At the HSE06 with spin-orbit coupling where it matters, averaged at 300 K, over all directions level, AgDySe$_2$ (space group I4$_1$md) (remark: without spin-orbit coupling) shows a direction-averaged hole mass from HSE06 of 0.47 m₀. According to r2SCAN, GaMnGe (space group Immm) has a total magnetic moment per atom of 0.00 μB per atom. In the lab, GaMnGe (P4/nmm) shows a saturation moment per atom of 0.5533 μB (4.2 K, saturation magnetization). According to r2SCAN, a (111)-oriented A15 BiNb$_3$ surface has a specific surface energy of 1.90 J/m². According to r2SCAN+rVV10, a (001)-oriented Sc$_2$CaO$_4$ surface (space group Pnma) has a specific surface energy of 1.39 J/m². According to r2SCAN+D4, monoclinic TaTe$_2$ (space group C2/m) has an elongation of the Wulff shape of 1.04, a Wulff shape flatness of 2.53, a dominant facet family's share of the equilibrium crystal shape (ECS) area of 50 %, a mean surface energy of the equilibrium morphology of 0.31 J/m², a 5 nm particle formation energy of -0.350 eV atom⁻¹ and a sphericity of the Wulff shape of 0.77. At the r2SCAN+rVV10 level, Sn$_3$CuTi$_5$ (space group P6$_3$/mcm) shows a cell volume per atom of 17.7 A^3/atom. At the r2SCAN level, a (110)-oriented TiCo$_2$Si surface (space group Fm$\bar{3}$m) shows a specific surface energy of 2.42 J/m². At the HSE06 level, Al$_7$Gd$_8$SiO$_{24}$ (space group P$\bar{1}$) shows a theoretical band gap of 0.00 eV. At the band alignment in G0W0 (on r2SCAN's bands) level, a (0001)-oriented Al$_2$BaSb$_2$O$_7$ surface (space group R32) shows an IP (G0W0, most stable surface) of 6.31 eV and an EA (G0W0, most stable surface) of 0.69 eV. According to r2SCAN, BeCu$_4$Sm (space group P$\bar{6}$m2) (remark: 4f moments left out) has a total magnetic moment per atom of 0.00 μB per atom. According to r2SCAN, Pb$_2$K$_2$Ge$_2$O$_7$ (space group P$\bar{3}$) has a formation energy from the elements of -1.75 eV atom⁻¹. According to r2SCAN, Mg2CdSe3 (space group Cc) has a cell volume per atom of 27.0 A^3/atom. At the DD-RSH-CAM with spin-orbit coupling level, ordered Mg$_{0.2}$Cd$_{0.8}$S (space group I$\bar{4}$) shows a theoretical band gap of 3.24 eV. At the r2SCAN level, a (10$\bar{1}$1)-oriented Rh$_{13}$Fe$_4$Nd$_2$ surface (space group R3m) shows a specific surface energy of 1.82 J/m². At the r2SCAN+rVV10 level, MoRe2Se4 (space group P1) shows a theoretical band gap of 1.21 eV. At the HSE06 level, Ga$_2$Cu$_2$Te$_3$S (space group C2) shows a theoretical band gap of 1.42 eV.